Crystal  Space group  Theory  Volume per atom [A^3/atom]  experiment
SrVSe3  P21  r2SCAN meta-GGA  25  -
Ba2MgMoO6  Fm-3m  r2SCAN+rVV10  13  -
GeN4SiZn2  P21  r2SCAN meta-GGA  11  -
GeTe2  P-3m1  r2SCAN+D4  27  -
Mg2S3Zn  Cmc21  r2SCAN+rVV10  21  -
Rb2Te3  Pnma  r2SCAN+rVV10  40  volume = 40.83 Å³/atom (diffraction)
Ho3N2Se  P-3m1  r2SCAN meta-GGA  17  -
Mn2O5V  C2/m  r2SCAN+U  14  -
BiSbTe4Tl2  P2/m  r2SCAN+rVV10  34  -
rock-salt OSr  Fm-3m  r2SCAN0  17  volume = 17.18 Å³/atom (diffraction)
Ag4Al8Ca  I4/mmm  r2SCAN meta-GGA  18  -
Ag2CdSiS4  I-4  r2SCAN meta-GGA  22  -
Pt7InSb2  I4/mmm  r2SCAN+rVV10  18  -
Cu4Se3Tl  P4/mmm  r2SCAN meta-GGA  19  -
HfTi7N8  Fm-3m  r2SCAN meta-GGA  10  -
AgPS  Pnma  rev-vdW-DF2  21  -
CoFe3(PO4)4  Pm  r2SCAN+U  11  -
As4BeMgPb2  I-4  r2SCAN+rVV10  26  -
BaO8P2Si  C2/m  r2SCAN0  12  -
Ruddlesden-Popper O4Sr2Ti  I4/mmm  HSE06 hybrid DFT  14  volume = 13.58 Å³/atom (diffraction)
AlSe  R-3m  HSE06+D3  24  -
Ni5Sc  F-43m  r2SCAN meta-GGA  12  Ni5Sc (P6/mmm): volume = 12.34 Å³/atom (diffraction)
AlInN2  Pna21  r2SCAN meta-GGA  13  -
I2NbSe2  C2/m  r2SCAN+rVV10  30  -